Calculated properties

At the r²SCAN+D3(BJ) level, carbon dioxide phase III (pressure: 0.5 GPa) shows a volume of 13.3 Å³ per atom. In the lab, CO2 (Pa-3) at ambient pressure shows a volume of 14.82 Å³/atom (150 K, diffraction).

At the DFT (LDA) level, cubic ordered W0.5Mo0.5 (space group Fd-3m, No. 227) shows a volume of 15.3 Å³ per atom.

According to r²SCAN+D3(BJ), trigonal HfTaSe4 (space group P-3m1, No. 164) has a volume of 23.5 Å³ per atom.

At the mBEEF level, cubic Ta3Os (space group Pm-3n, No. 223) ([110] axis strained uniaxially by -0.75%) shows a volume of 16.3 Å³ per atom.